Simulation summary

According to GGA-PBEsol, RhNiAl2 (P4/mmm) has a lattice parameter a of 2.930 Å, a lattice constant c of 5.811 Å, a mass density of 7.173 g/cm3, an average nearest-neighbor distance of 2.513 Å, a shortest Al nearest-neighbour distance of 2.495 Å and a longest Al bond length in the first coordination shell of 3.030 Å.

At the GGA-PBEsol level, Fe4Co5Pt (Cmmm) shows a lattice parameter a of 2.810 Å, a b of 4.122 Å, a lattice constant c of 20.02 Å, a mass density of 10.21 g/cm3 and an average nearest-neighbor distance of 2.407 Å.

According to r²SCAN, ordered Hf0.5Ti0.5NbCN (P3m1) (uniaxially strained by -1% along [11-20]) has a lattice parameter a of 3.071 Å, a lattice constant c of 10.72 Å, a mass density of 8.862 g/cm3, an average nearest-neighbor distance of 2.194 Å, a shortest Hf nearest-neighbour distance of 2.227 Å and a longest Hf bond length in the first coordination shell of 2.280 Å.

At the GGA-PBE level, CrMoN2 (P63/mmc) (remark: doubtful) shows a lattice parameter a of 2.771 Å, a lattice constant c of 10.94 Å, a mass density of 8.029 g/cm3 and an average nearest-neighbor distance of 2.071 Å.

At the GGA-PBEsol level, CsCuO (Cmcm) shows a lattice parameter a of 5.910 Å, a b of 10.40 Å, a lattice constant c of 4.967 Å, a mass density of 4.621 g/cm3 and an average nearest-neighbor distance of 2.219 Å. Measurements on it find a = 5.899, b = 10.238, c = 5.086 Å (diffraction, on the paper's own axes).

At the r²SCAN level, NbMoN2 (P-6m2) (at p = 7.5 GPa) shows a lattice parameter a of 2.892 Å, a lattice constant c of 11.25 Å, a mass density of 8.838 g/cm3, an average nearest-neighbor distance of 2.177 Å, a shortest Mo nearest-neighbour distance of 2.159 Å and a longest Mo bond length in the first coordination shell of 2.164 Å.

According to GGA-PBEsol, Ag3AuCu2Sn2 (Amm2) has a lattice parameter a of 4.595 Å, a b of 5.923 Å, a lattice constant c of 9.942 Å, a mass density of 10.86 g/cm3, an average nearest-neighbor distance of 2.769 Å and a shortest Cu nearest-neighbour distance of 2.643 Å.

At the GGA-PBEsol level, InGa2Sb3 (P3m1) shows a lattice parameter a of 4.419 Å, a lattice constant c of 10.85 Å, a mass density of 5.607 g/cm3 and an average nearest-neighbor distance of 2.674 Å.

According to r²SCAN, a sheet of SnGeBi4Se8 has a lattice parameter a of 4.106 Å, a b of 7.111 Å, an average nearest-neighbor distance of 2.825 Å, a thickness between the outermost atoms of 10.95 Å, a shortest Bi nearest-neighbour distance of 2.842 Å and a longest Bi bond length in the first coordination shell of 3.090 Å.

At the PBE+U level, NaMnVO5 (Pmn21) shows a lattice parameter a of 3.663 Å, a b of 4.972 Å and a lattice constant c of 11.48 Å.

According to GGA-PBEsol, D023 zirconium trialuminide (I4/mmm) (+1% equibiaxial strain in (001)) has a lattice parameter a of 4.025 Å, a lattice constant c of 17.11 Å, a mass density of 4.128 g/cm3, an average nearest-neighbor distance of 2.847 Å, a shortest Al nearest-neighbour distance of 2.846 Å and a longest Al bond length in the first coordination shell of 3.018 Å. Measurements on unstrained ZrAl3 (tetragonal, I4/mmm) find a density of 4.1 g/cm³. Measurements on unstrained ZrAl3 (tetragonal, I4/mmm) find a = 4.01, c = 17.32 Å.

According to r²SCAN, CePd2Ge2 (I4/mmm) (at p = 8 GPa) has a lattice parameter a of 4.185 Å, a mass density of 9.386 g/cm3, an average nearest-neighbor distance of 2.580 Å and a ⟨dNN⟩ (Ce site, 16-fold coordination) of 3.231 Å. Measurements on CePd2Ge2 (ThCr2Si2-type tetragonal, I4/mmm) at ambient pressure find a = 4.337, c = 10.051 Å (powder XRD).

At the rev-vdW-DF2 level, Al4C2Ge (R3m) shows a lattice parameter a of 3.221 Å, a lattice constant c of 34.21 Å, a mass density of 3.315 g/cm3 and an average nearest-neighbor distance of 2.134 Å.

According to GGA-PBEsol, Mg2AgPt (Fm-3m) (at p = 8 GPa) has a lattice parameter a of 6.257 Å, a mass density of 9.531 g/cm3, an average nearest-neighbor distance of 2.709 Å and a ⟨dNN⟩ (Pt site, 8-fold coordination) of 2.709 Å.

According to GGA-PBEsol, LiF (Fm-3m) has a lattice parameter a of 3.998 Å, a mass density of 2.695 g/cm3, an average nearest-neighbor distance of 1.999 Å, a shortest Li nearest-neighbour distance of 1.999 Å and a longest Li bond length in the first coordination shell of 1.999 Å. In experiments on LiF (Fm-3m), a = 4.026 Å and the density is 2.6 g/cm³ (single crystal, 293 K).

At the GGA-PBE level, orthorhombic Cu3AsS4 (+1% equibiaxial strain in (001)) shows a lattice parameter a of 7.538 Å, a b of 6.538 Å, a lattice constant c of 6.144 Å, a mass density of 4.319 g/cm3, an average nearest-neighbor distance of 2.295 Å and a shortest As nearest-neighbour distance of 2.295 Å. Experiment gives Cu3AsS4 (Pmn21) a = 7.426, b = 6.452, c = 6.163 Å (diffraction, on the paper's own axes). Experiment gives unstrained Cu3AsS4 (enargite, Pmn21) a density of 4.37 g/cm³.

At the DFT-LDA level, GaGeSiO6 (P2) (+0.75% equibiaxial strain in (010)) shows a lattice parameter a of 5.279 Å, a b of 5.861 Å, a lattice constant c of 5.326 Å, a mass density of 3.050 g/cm3, an average nearest-neighbor distance of 1.665 Å and a shortest Si nearest-neighbour distance of 1.603 Å.

According to GGA-PBEsol, Ge3SSeTe (P3m1) has a lattice parameter a of 3.957 Å, a lattice constant c of 9.889 Å, a mass density of 5.654 g/cm3 and an average nearest-neighbor distance of 2.689 Å.

According to GGA-PBEsol, ZrAl3-type Pd3In (starting from I4/mmm structure 1) has a lattice parameter a of 4.053 Å, a lattice constant c of 15.23 Å, a mass density of 11.53 g/cm3, an average nearest-neighbor distance of 2.775 Å and a shortest Pd nearest-neighbor distance of 2.770 Å.

At the PBE+D3(BJ) level, WMo2ReS8 (P3m1) shows a lattice parameter a of 3.149 Å, a lattice constant c of 24.02 Å, a mass density of 6.586 g/cm3 and an average nearest-neighbor distance of 2.400 Å.

According to GGA-PBEsol, YScNb2O8 (P2) (+1.5% equibiaxial strain in (001)) has a lattice parameter a of 5.082 Å, a b of 5.479 Å, a lattice constant c of 5.111 Å, a mass density of 5.241 g/cm3, an average nearest-neighbor distance of 1.954 Å and a shortest Y nearest-neighbour distance of 2.207 Å.

At the GGA-PBE level, HfTiO4 (P2/c) (+1% uniaxial strain along [001]) shows a lattice parameter a of 4.750 Å, a b of 5.612 Å, a lattice constant c of 5.131 Å, a mass density of 7.056 g/cm3, an average nearest-neighbor distance of 1.948 Å and a shortest Ti nearest-neighbour distance of 1.902 Å. Experimentally, unstrained HfTiO4 (Pbcn) has a density of 7.21 g/cm³.

According to GGA-PBEsol, Sc3RuIr2P3 (Amm2) (-2% biaxial strain in the (010) plane) has a lattice parameter a of 3.719 Å, a b of 11.16 Å, a lattice constant c of 6.228 Å, a mass density of 9.163 g/cm3, an average nearest-neighbor distance of 2.479 Å and a shortest P nearest-neighbour distance of 2.365 Å.

According to GGA-PBE, cubic perovskite yttrium orthoaluminate (Pm-3m) has a lattice parameter a of 3.713 Å, a mass density of 5.317 g/cm3, an average nearest-neighbor distance of 2.010 Å, a shortest O nearest-neighbour distance of 1.856 Å and a longest O bond length in the first coordination shell of 1.856 Å. In the lab, YAlO3 (Pnma) shows a density of 5.37 g/cm³ (298 K, Ce-activated).